Computed values

According to BLYP, GeSi3 (R-3m) has a volume of 22.5 Å³ per atom.

At the MACE-MPA-0 (machine-learned potential) level, cubic mercury difluoride shows a volume of 15.2 Å³ per atom. Measurements on it find a volume of 14.17 Å³/atom (diffraction).

At the LDA level, rocksalt caesium bromide shows a volume of 44.1 Å³ per atom.

According to GGA-PBEsol, ordered W0.5Mo0.5N (P-3m1, no. 164) ((11-20)-plane biaxial strain: -1%) has a volume of 9.7 Å³ per atom.

At the GGA-PBE level, ε-Ag3Sn (Pmmn, no. 59) shows a volume of 19.4 Å³ per atom. In the lab, it shows a volume of 18.49 Å³/atom (diffraction).

According to GGA-PBE, GeSi2O6 (C222, no. 21) (at 4 GPa) has a volume of 14.6 Å³ per atom.

According to PET-OMat-S (machine-learned potential), Au2P3 (C2/m, no. 12) (at 4.5 GPa) has a volume of 18.4 Å³ per atom. In the lab, Au2P3 (C2/m) at ambient pressure shows a volume of 18.77 Å³/atom (diffraction).

At the GGA-PBEsol level, WNbSiGe (Pmm2) shows a volume of 15.6 Å³ per atom.

At the PET-OMat-S (machine-learned potential) level, ordered GaP0.2As0.4Sb0.4 (R3m, no. 160) shows a volume of 25.6 Å³ per atom.

At the GGA-PBE level, MgY2Fe2 (P4/mbm, no. 127) shows a volume of 21.1 Å³ per atom.

At the PET-MAD-S 1.6+D3(BJ) (machine-learned potential) level, ScSbSeTe2 (Cm, no. 8) shows a volume of 27.3 Å³ per atom.

According to vdW-DF-cx, rocksalt barium monosulfide (Fm-3m, no. 225) has a volume of 32.3 Å³ per atom. Experimentally, it has a volume of 32.58 Å³/atom (diffraction).

At the r2SCAN+rVV10 level, boron nitride (P-6m2, no. 187) shows a volume of 8.8 Å³ per atom. Experiment gives BN (F-43m) a volume of 5.91 Å³/atom (diffraction).

According to PET-OMAD-S (machine-learned potential), alpha-titanium (P63/mmc, no. 194) ([0001] axis strained uniaxially by +0.75%) has a volume of 16.8 Å³ per atom. In experiments on unstrained Ti (P63/mmc), the volume is 17.64 Å³/atom (diffraction).

According to GGA-PBE, Pt2NiGe2 (Amm2, no. 38) (at 2.5 GPa) has a volume of 15.3 Å³ per atom.

At the MACE-MPA-0 (machine-learned potential) level, Cu2InGaO4 (C2/m) shows a volume of 12.9 Å³ per atom.